How well do first-principles methods describe h-YbMnO3?

Volume: calculated: r²SCAN+U 12.04 Å³/atom | measured: 12.03 Å³/atom (293 K, diffraction)
Band gap: calculated: r²SCAN+U 0.78 eV; HSE 2.61 eV | measured: 1.35 eV (optical gap, powder, absorption edge)